Computed values

Compound  Space group  System  Theory  net magnetization [Bohr magnetons per atom]  expt.
MnFePd3Co3  Amm2  -  DFT (PBEsol)  1.56  -
Co3Ag3Sn2  Pmm2  -  DFT (PBE)  0.56  -
Pb2FeNbO6  P4/mmm  -  DFT (PBEsol)  0.33  -
Fe4N  Pm-3m  +1% uniaxial strain along [001], other dimensions held  rSCAN  2.17  unstrained Fe4N (γ' perovskite-type, Pm-3m): saturation moment per atom = 1.74 μB (powder, 80 K, saturation magnetization)
TiVO4  Imm2  -  DFT (PBE)  0.17  -
HfNb2VO8  Cmmm  +0.8% uniaxial strain along [001]  optB86b-vdW  0.23  -
NbCo2Al  P4/mmm  -  DFT (PBE)  0.48  NbCo2Al (Fm-3m): saturation moment per atom = 0.3375 μB
InFe3O6  R3  -  PBE+U  0.50  -